Computed values

DFT-r2SCAN run on C4Ca3Co (C2/m, No. 12) finished: lowest Γ-point phonon frequency excluding acoustic modes (imaginary reported as negative) = 83.20 cm-1
DFT-r2SCAN run on Co2AlSi2 (P-3m1), +3% biaxial strain in the (0001) plane finished: electronic density of states near the Fermi level (within about 0.2 eV) = 0.330 states/eV per atom, elastic strain energy = 24.61 meV/atom, average in-plane stress (tensile positive) = 10.27 GPa
WC run on P2Rh3 (P-4m2, No. 115) finished: electronic density of states near the Fermi level (within about 0.4 eV) = 0.581 states/eV per atom
MACE-MPA-0 (machine-learned potential) run on CoNi4Pt3 (P4/mmm, No. 123) finished: incompressibility = 220 GPa
r2SCAN+D3(BJ) run on F2H4P2Sn (C2/m, No. 12), (001) plane strained biaxially by -3%, remaining dimensions unchanged finished: calculated minimum vertical band gap = 2.080 eV
vdW-DF-cx run on cubic trisodium antimonide (Fm-3m, No. 225), +1% [001] uniaxial strain, lateral dimensions fixed finished: elastic strain energy = 0.217 meV/atom, uniaxial stress (+ tensile, − compressive) = 0.238 GPa
SOGGA run on LiAg3Sr4As4 (I-42m) finished: volume = 23.2 Å³ per atom
HISS run on Al2LaSi2 (I4/mmm, No. 139), cell parameters taken from LaGa2Al2 finished: calculated band gap = 0.00 eV
DFT-HSE06 run on La2PtPdP2 (P-6m2) finished: stiffness matrix element C33 = 155.4 GPa, stiffness matrix element C44 = 46.07 GPa, ν (Hill average) = 0.302, longitudinal acoustic velocity (polycrystalline average) = 4.709 km s⁻¹, transverse acoustic velocity v_T in polycrystalline form = 2.509 km s⁻¹, Debye temperature derived from elastic moduli = 302.6 K
DFT-HSE06 run on Fe2NiPt5 (I4/mmm, No. 139), biaxially strained by -3.6% in the (001) plane finished: electronic density of states near the Fermi level (within about 0.2 eV) = 0.364 states/eV per atom, spin polarisation near the Fermi level = -31.32 %, largest atomic spin magnetic moment = 3.788 μ_B, elastic strain energy = 42.70 meV/atom, average in-plane stress (tensile positive) = -13.64 GPa
PET-OMat-S (machine-learned potential) run on CaCuGaLa (F-43m, No. 216) finished: longitudinal acoustic velocity (polycrystalline average) = 3.850 km s⁻¹, transverse acoustic velocity v_T in polycrystalline form = 2.071 km s⁻¹, Debye temperature derived from elastic moduli = 236.1 K
vdW-DF-cx run on Br6Li2RbSb (R-3, No. 148), biaxially strained by +1.6% in the (0001) plane finished: elastic strain energy = 1.872 meV/atom, average in-plane stress (tensile positive) = 0.558 GPa
DFT-r2SCAN run on Ta2W3Ti2 (R-3m) finished: E_f = 0.01 eV/atom
HSE03 run on WVS3Te (P3m1) finished: magnetic moment = 0.18 μB per atom
DFT-r2SCAN run on BiHgPSn (I212121, No. 24) finished: E_f = 0.11 eV/atom
HSE12s run on tetragonal rutile vanadium(IV) oxide, pressurized to 10 GPa finished: volume = 9.3 Å³ per atom [observed: VO2 (P42/mnm) at ambient pressure: volume 9.77 Å³/atom (diffraction)]
HSE06+D3(BJ) run on AuF6O2 (P-1, No. 2), pressurized to 2 GPa (remark: without LO-TO splitting) finished: highest Γ-point phonon frequency = 2012 cm-1
DFT (LDA) run on CaSe3Sr2 (P-3m1, No. 164) finished: effective mass of electrons = 0.36 m_e
DFT-PBEsol run on CaSn2Te3 (Immm, No. 71) finished: modulus of rigidity (Hill average) = 25.47 GPa, aggregate Young's modulus Y (VRH) = 64.24 GPa, ν (Hill average) = 0.261, longitudinal acoustic velocity (polycrystalline average) = 3.683 km s⁻¹, transverse acoustic velocity v_T in polycrystalline form = 2.094 km s⁻¹
DFT-PBEsol run on CaAlBiO (P63mc) finished: effective mass of electrons = 0.15 m_e
DFT-PBEsol run on Cd2HgTe4Zn (Pm, No. 6) finished: incompressibility = 43 GPa
DFT-r2SCAN run on palladium diantimonide (Pnnm, No. 58), uniaxially strained by +2.4% along [010] (remark: without LO-TO splitting) finished: highest Γ-point phonon frequency = 190 cm-1
rigid-ion Morse (force field) run on ordered Mg0.5Zn0.5O (Cmmm, No. 65), biaxially strained by -0.5% in the (001) plane finished: volume = 12.3 Å³ per atom
PET-OMat-S (machine-learned potential) run on Cd2MnS3 (P63mc), +3% biaxial strain in the (11-20) plane (remark: not the ground state) finished: volume = 25.5 Å³ per atom
HSE06+D3 run on AgHS (Aem2, No. 39), biaxially strained by -1.5% in the (100) plane finished: volume = 19.0 Å³ per atom
DFT-HSE06 run on MoNb6Zn (I4/mmm, No. 139) finished: lowest Γ-point phonon frequency excluding acoustic modes (imaginary reported as negative) = 96.26 cm-1
DFT-r2SCAN run on CrIr3 (Pm-3m), +2% uniaxial strain along [111] (remark: without LO-TO splitting) finished: highest Γ-point phonon frequency = 201 cm-1
DFT-HSE06 run on Au2Si5Sr2Zn (Amm2, No. 38), uniaxially strained by -0.5% along [100] finished: calculated band gap = 0.00 eV
DFT-r2SCAN run on CdTiO3 (R3c) finished: density ρ = 6.117 g/cm^3, mean nearest-neighbour distance = 1.939 Å, cell parameter a = 5.355 Å, c = 13.66 Å, ⟨d_NN⟩ (Cd site, 6-fold coordination) = 2.351 Å [observed: CdTiO3 (perovskite, Pnma): density 6.32 g/cm³]
optB88-vdW+SOC run on double perovskite CoFeLa2O6 (R-3, No. 148) finished: magnetic moment = 0.49 μB per atom
DFT-r2SCAN run on BaB2HfO6 (R-3), +2% uniaxial strain along [11-20], other dimensions held finished: elastic strain energy = 4.063 meV/atom, uniaxial stress (+ tensile, − compressive) = 4.917 GPa
HSE12s run on Co4FeGa3 (P4/mmm, No. 123) finished: electronic density of states near the Fermi level (within about 0.2 eV) = 0.244 states/eV per atom, spin polarisation near the Fermi level = -23.01 %, largest atomic spin magnetic moment = 3.555 μ_B